Simulation summary

Li₂Pd₃Pt₉Cd₂ (#42) was studied in DFT-r2SCAN, where its ΔHf equals -0.32 eV per atom.
monoclinic GaAlO3 (C2/m) was studied in DFT-PBE (remark: doubtful: it includes the strain energy of another functional's geometry), where its ΔHf equals -2.33 eV per atom.
Within DFT-r2SCAN, orthorhombic perovskite strontium hafnium oxide (#62) (remark: doubtful: it includes the strain energy of another functional's geometry) is found to have a ΔHf of -3.75 eV per atom. As measured, it has a formation enthalpy of -1784 kJ/mol (298 K, Kubaschewski's thermochemical tables).
red copper oxide (Cu₂O) (#224) was studied in vdW-DF-cx (remark: doubtful: it includes the strain energy of another functional's geometry), where its ΔHf equals -0.44 eV per atom. In the lab, Cu2O (Pn-3m) shows a formation enthalpy of -168.6 kJ/mol, or -0.5825 eV/atom (cuprite, 298 K).
Fe₂CoNiB₄ (#6) was studied in PW91 (remark: doubtful: it includes the strain energy of another functional's geometry), where its ΔHf equals -0.33 eV per atom.
Co3PtSi4 (R3) was studied in DFT-PBE (remark: doubtful: it includes the strain energy of another functional's geometry), where its ΔHf equals -0.50 eV per atom.
CdGe₃S₄ (#160) was studied in DFT-r2SCAN (remark: doubtful: it includes the strain energy of another functional's geometry), where its ΔHf equals -0.31 eV per atom.
Within DFT-r2SCAN, NiZnS₄ (#14) is found to have a ΔHf of -0.40 eV per atom.
Within PBE+D3, SnSiO₄ (#3) (remark: doubtful: it includes the strain energy of another functional's geometry) is found to have a ΔHf of -2.04 eV per atom.
CaRh2O4 (Fd-3m) was studied in SevenNet-0 (machine-learned potential), where its ΔHf equals -1.38 eV per atom.
Within DFT (LDA), a two-dimensional crystal of W₂S₃Se (#6) (1-layer) (remark: doubtful: it includes the strain energy of another functional's geometry) is found to have a ΔHf of -0.89 eV per atom.
NaAgSc₂Te₂Se₂ (#123) was studied in MS2 (remark: doubtful: it includes the strain energy of another functional's geometry), where its ΔHf equals -1.05 eV per atom.
GaSc₃B₂N₆ (#8) was studied in DFT-PBE, where its ΔHf equals -0.96 eV per atom.
Within DFT-PBEsol, K₄PtNi (#166) is found to have a ΔHf of 0.48 eV per atom.
Sc₃Al₂N₅ (#71) was studied in PET-MAD-S 1.6 (machine-learned potential), where its ΔHf equals -1.86 eV per atom.
Within DFT (LDA), La₂ScAlO₆ (#148) is found to have a ΔHf of -3.85 eV per atom.
Within DFT-PBE, osbornite (titanium(III) nitride) (remark: doubtful: it includes the strain energy of another functional's geometry) is found to have a ΔHf of -1.74 eV per atom. As measured, TiN (Fm-3m) has a formation enthalpy of -334 kJ/mol.
Within r2SCAN+D3(BJ), a two-dimensional crystal of BiSbSe₃ (#160) (1-layer) (remark: doubtful: it includes the strain energy of another functional's geometry) is found to have a ΔHf of -0.29 eV per atom.
Within PBE+D3(BJ), 1T-PtSe2 (P-3m1) is found to have a ΔHf of -0.38 eV per atom.
KMgZn₃AsO₃ (#38) was studied in DFT-PBE, where its ΔHf equals -1.12 eV per atom.
Within MACE-MPA-0 (machine-learned potential), lithium indium disulfide (LiInS₂) (#160) is found to have a ΔHf of -0.86 eV per atom.
YHO2 (Pmn21) was studied in DFT-PBE, where its ΔHf equals -2.65 eV per atom.
Within DFT-PBEsol, In₃Ga₃Al₂P₈ (#5) (remark: doubtful: it includes the strain energy of another functional's geometry) is found to have a ΔHf of -0.36 eV per atom.
Pb₃ZrTi₂O₉ (#6) was studied in LAK (remark: doubtful: it includes the strain energy of another functional's geometry), where its ΔHf equals -2.73 eV per atom.
Within DFT-PBE, ZrTa₃C₄ (#221) is found to have a ΔHf of -0.72 eV per atom.
Hf₅ZrN₆ (#187) was studied in rSCAN (remark: doubtful: it includes the strain energy of another functional's geometry), where its ΔHf equals -1.90 eV per atom.
CuInP2Se6 (P-31c) was studied in PET-OMat-S+D3(BJ) (machine-learned potential), where its ΔHf equals -0.19 eV per atom.
A two-dimensional crystal of Sn₂GeSe₆ (#12) (1-layer) was studied in rev-vdW-DF2, where its ΔHf equals -0.18 eV per atom.
LiCo₃Fe₃Si₄ (#160) was studied in DFT-PBE, where its ΔHf equals -0.40 eV per atom.
Mg₃ZnO₄ (#221) was studied in DFT-PBEsol, where its ΔHf equals -2.47 eV per atom.
K₃B₂Ta₂NbO₁₂ (#38) was studied in DFT-PBEsol, where its ΔHf equals -2.67 eV per atom.
Within DFT-PBE, rubidium graphite (RbC₈) (#191) is found to have a ΔHf of -0.15 eV per atom. In the lab, RbC8 (Fddd) shows a formation enthalpy of -48.5 kJ/mol (from graphite and excess metal).